Computed values

Calculations on Cu2ZnSnS2Se2 (C2, monoclinic) with LDA yield a calculated band gap of 0.0 eV.
In the lab, BaAlBO3F2 (P-62c) shows an optical gap of 7.52 eV (UV absorption edge). With HSE, we obtain for BaAlBO3F2 (P63/m) a calculated band gap of 8.3 eV.
With r²SCAN, we obtain for TaVPd2Si4 (P4/mmm, tetragonal) a calculated band gap of 0.0 eV.
With OFR2, we obtain for Ta3W5 (Im-3m, cubic) a calculated band gap of 0.0 eV.
With MS-B86bl, we obtain for Pb4SiGe3 (P3m1, trigonal) a calculated band gap of 0.0 eV.
Calculations on InGaPSb (Pmm2, orthorhombic) ((100) biaxial strain, ε = +1%) with HSE yield a calculated band gap of 0.2 eV.
With HSE, we obtain for BaZnO2 (R-3m, rhombohedral) a calculated band gap of 3.9 eV.
Calculations on TaIr5Al4 (P4/mmm, tetragonal) with LDA yield a calculated band gap of 0.0 eV.
With WC, we obtain for ZrPt2Se6 (P-3m1, trigonal) (at 8 GPa) a calculated band gap of 0.0 eV.
With SG4, we obtain for AgInSb (Fmmm, orthorhombic) a calculated band gap of 0.0 eV.
With HSE, we obtain for HfZr2N (Immm) a calculated band gap of 0.0 eV.
With LDA, we obtain for In2Ga2AlP5 (I-4m2, tetragonal) a calculated band gap of 1.2 eV.
With HSE06+D3(BJ), we obtain for HfSn2S6 (P-31m, trigonal) a calculated band gap of 1.4 eV.
Calculations on PbRhCl6 (R-3m, rhombohedral) with r²SCAN yield a calculated band gap of 0.0 eV.
With CAM-B3LYP, we obtain for NaAuC2 (C2/m, monoclinic) a calculated band gap of 4.3 eV.
With MN15, we obtain for MgGa2HfO6 (R3, rhombohedral) a calculated band gap of 7.6 eV.
With HSE, we obtain for Ag2La3In (P4/mmm, tetragonal) (in the Mg2La3In lattice) a calculated band gap of 0.0 eV.
Calculations on MgZn4Se2Te3 (I-4m2, tetragonal) (under uniaxial strain of +2.4% in the [001] direction, other dimensions fixed) with HISS+SOC yield a calculated band gap of 2.0 eV.
With HSE, we obtain for BaGe2I6 (R-3m, rhombohedral) a calculated band gap of 2.4 eV.
With HSE03, we obtain for Sn2GePb5 (Pm, monoclinic) ((001) biaxial strain, ε = +4.5%) a calculated band gap of 0.0 eV.
With HSE, we obtain for Cs3H2F (Immm, orthorhombic) (+1.5% (001) biaxial strain, out-of-plane dimension fixed) a calculated band gap of 3.8 eV.
Calculations on WCr2 (Fd-3m, cubic) with GGA-PBEsol yield a calculated band gap of 0.0 eV.
With r2SCAN+D4, we obtain for Rb2TeS2 (Cmc21) (+3% biaxial strain in the (001) plane, other dimensions held) a calculated band gap of 1.4 eV.
Calculations on TiAu3 (P4/mmm, tetragonal) with HSE yield a calculated band gap of 0.0 eV.
With HSEsol, we obtain for Hf2Sn (Cmmm, orthorhombic) ((100) biaxial strain, ε = +2%) a calculated band gap of 0.0 eV.
With HSE, we obtain for GaAlB2N4 (R3m, rhombohedral) a calculated band gap of 4.0 eV.
With DSH, we obtain for KNa3Se2 (P-4m2, tetragonal) a calculated band gap of 4.0 eV.
With r²SCAN, we obtain for HgPb2Sn3Te6 (C2/m) a calculated band gap of 0.0 eV.
With optB88-vdW, we obtain for ZnSc2In (Cmcm) a calculated band gap of 0.0 eV.
With GGA-PBEsol, we obtain for SnGeO4 (Cmmm, orthorhombic) ((001) biaxial strain, ε = +3%) a calculated band gap of 0.7 eV.
Calculations on Zr2B (R-3m) with r²SCAN yield a calculated band gap of 0.0 eV.
Calculations on Ba4SeTe3 (Pmmm, orthorhombic) (at 6 GPa) with HSE yield a calculated band gap of 2.0 eV.